At the GGA-PBEsol level, the (111) surface of Mg3Sc (Pm-3m) (5.2 Å film) shows a work function φ of 3.80 eV.
According to GGA-PBEsol, the GeSiN2O(100) surface (P21) (film thickness 14.4 Å) has an E_surf of 1.72 J m⁻².
At the GGA-PBEsol level, Ni5Pd3Si2Ge6 (Pm) shows a heat of formation of -0.44 eV/atom.
According to HSEsol, the rhombohedral germanium telluride(11-20) surface (film thickness 4.2 Å) has an ionisation energy of 4.70 eV.
According to GGA-PBEsol, the TiNbC2(11-20) surface (R-3m) (film thickness 4.6 Å) has a work function φ of 3.95 eV.
According to PBE+D3, the (110) surface of GeSiO4 (C2221) (5.1 Å film) has an ionisation energy of 8.37 eV.
At the r2SCAN+D3(BJ)-ATM level, a neutral Te-on-In antisite (6-fold site) in In3Te4 (Fd-3m) (28-atom cell) shows an electronic density of states near the Fermi level (within about 0.4 eV) of 0.410 states/eV per atom.
At the LDA level, substitutional Zr on the Ti site in titanium monosilicide (Cmmm) (x_Zr = 25%) shows an electronic density of states near the Fermi level (within about 0.4 eV) of 0.575 states/eV per atom.
According to mBJ, In3Al3Sb2P2As2 (Cm) has a calculated energy gap of 1.23 eV.
At the revPBE level, the (10-10) surface of InSn (P63/mmc) (12.0 Å film) (remark: doubtful: it includes the strain energy of another functional's geometry) shows an E_surf of 0.21 J m⁻².
At the PET-OMAD-S (machine-learned potential) level, the lithium nickel oxide(001) surface (I41/amd) (film thickness 8.3 Å) shows an E_surf of 1.38 J m⁻².
According to PBE+D3(BJ), NbWSe2Te2 (P3m1) has a lattice constant a of 3.451 Å and a unit-cell parameter c of 13.20 Å.
According to GGA-PBE, substitutional Fe on the Mg site in zinc blende magnesium selenide (site fraction 1/27) has a calculated largest gap near E_F of 1.374 eV and a calculated occupied-unoccupied gap of 0.000 eV. Measurements on undoped MgSe (zinc blende, F-43m) find a band gap of 4.05 eV (300 K).
According to GGA-PBE, Zn4S3O (P-43m) has a bulk modulus B_0 of 80 GPa.
According to GGA-PBEsol, the (11-20) surface of Cd2SeTe (P3m1) (11.1 Å film) has an E_vac − E_CBM of 4.18 eV.
According to vdW-DF-cx, substitutional Cl on the S site (site 5 of 5) in VSn4S5Se5 (Cm) (x_Cl = 10%) has a M_tot per cell of 2.999 μ_B and a maximum spin magnetic moment on a single atom of 1.681 μ_B.
According to PBEsol+D3(BJ), ordered Si1.5Ge0.5C (I-4m2) has an electronic density of states near the Fermi level (within about 0.2 eV) of 0.196 states/eV per atom.
At the PBE+D3(BJ) level, 1T-platinum diselenide (P-3m1) shows an atomic volume of 19.8 A^3/atom. In experiments on it, the volume is 20.18 Å³/atom (diffraction).
According to HSE, K2ReI3Cl3 (Fmm2) has a net spin moment of 0.33 μB per atom.
According to revPBE, ordered Ba0.75Sr0.25 (Fm-3m) has an electronic density of states near the Fermi level (within about 0.4 eV) of 1.111 states/eV per atom, a G_H of 14.39 GPa, an E_VRH of 34.74 GPa, a mixing energy relative to Ba and Sr in the Im-3m structure of 4.424 meV atom⁻¹, a Poisson's ratio (Hill) of 0.207 and a longitudinal sound speed in the polycrystalline material of 3.272 km/s.
At the GGA-PBEsol level, Ga4SnO8 (C2/m) shows a heat of formation of -1.92 eV/atom.
According to revPBE, the dimolybdenum carbide(010) surface (Pbcn) (film thickness 9.1 Å) has an electronic density of states near the Fermi level (within about 0.2 eV) of 0.703 states/eV per atom.
According to GGA-PBEsol, the cadmium metastannate(001) surface (C2/m) (film thickness 7.2 Å) (remark: doubtful: it includes the strain energy of another functional's geometry) has an E_surf of 0.95 J m⁻².
According to GGA-PBEsol, the (001) surface of Al (Fm-3m) (22.1 Å film) has a work function φ of 4.30 eV. As measured, it has a work function of 4.41 eV (fcc, (001) face).